DFT results

- Ir2Ti2Ca (I4/mmm): HSE06 (remark: without LO-TO splitting) top optical phonon 306 cm⁻¹
- Ta2PtGa3 (R-3m): HISS (remark: without LO-TO splitting) top optical phonon 356 cm⁻¹
- CV2 (P-3m1), [11-20] axis strained uniaxially by -2.4%: GFN1-xTB (tight binding) (remark: without LO-TO splitting) top optical phonon 447 cm⁻¹
- Tl2MgSiS4 (I-42m): r2SCAN (remark: without LO-TO splitting) top optical phonon 508 cm⁻¹
- Al2CuPtRu2 (C2): HSE06 (remark: without LO-TO splitting) top optical phonon 343 cm⁻¹
- Ag4SiGeSe6 (Cm): PBEsol (remark: without LO-TO splitting) top optical phonon 419 cm⁻¹
- ZnAuNiY (R3m), +2.25% (0001) biaxial strain: PBEsol (remark: without LO-TO splitting) top optical phonon 194 cm⁻¹
- Nb4CN (P-3m1): SevenNet-l3i5 (machine-learned potential) (remark: without LO-TO splitting) top optical phonon 601 cm⁻¹
- Ba4TeSe3 (R-3m): PET-MAD-S 1.6+D3(BJ) (machine-learned potential) (remark: without LO-TO splitting) top optical phonon 163 cm⁻¹
- Pt2Zr4CN (P-3m1): PET-OMat-S (machine-learned potential) (remark: without LO-TO splitting) top optical phonon 498 cm⁻¹
- CoCdOS (P4/nmm): PBEsol (remark: without LO-TO splitting) top optical phonon 539 cm⁻¹
- Ga2SrP2 (P63/mmc): PBEsol (remark: without LO-TO splitting) top optical phonon 310 cm⁻¹
- La2CuSi (Pmm2): PET-OMat-S (machine-learned potential) (remark: without LO-TO splitting) top optical phonon 233 cm⁻¹
- Rh2MoW (P4/mmm): LDA (remark: without LO-TO splitting) top optical phonon 228 cm⁻¹
- Hg4CdSeTe4 (R3m), +1.5% (11-20) biaxial strain: SevenNet-l3i5 (machine-learned potential) (remark: without LO-TO splitting) top optical phonon 161 cm⁻¹
- In2CuPSe2 (I-4m2), at p = 8 GPa: r2SCAN (remark: without LO-TO splitting) top optical phonon 354 cm⁻¹
- SnPtCa2 (P4/mmm): PET-OMAD-S (machine-learned potential) (remark: without LO-TO splitting) top optical phonon 214 cm⁻¹
- TiTe4 (P4/mcc): PET-OMAD-S (machine-learned potential) (remark: without LO-TO splitting) top optical phonon 272 cm⁻¹
- NiFrH (Cmcm): HSE06 (remark: without LO-TO splitting) top optical phonon 1560 cm⁻¹
- Al2CuCo (Imm2): r2SCAN (remark: without LO-TO splitting) top optical phonon 406 cm⁻¹
- AlZnAsSe (R3m): r2SCAN (remark: without LO-TO splitting) top optical phonon 366 cm⁻¹
- AlRh2La2Si (P4mm): HSE06 (remark: without LO-TO splitting) top optical phonon 331 cm⁻¹
- delafossite InAgO2, uniaxially strained by -3% along [11-20], zero transverse strain: PET-OMat-S+D3(BJ) (machine-learned potential) (remark: without LO-TO splitting) top optical phonon 603 cm⁻¹ [experiment: unstrained InAgO2 (3-layer polytype, R-3m): highest zone-centre phonon = 614 cm⁻¹ (powder, Raman)]
- Zr2NbC (Cmcm), +1% (010) biaxial strain: r2SCAN (remark: without LO-TO splitting) top optical phonon 481 cm⁻¹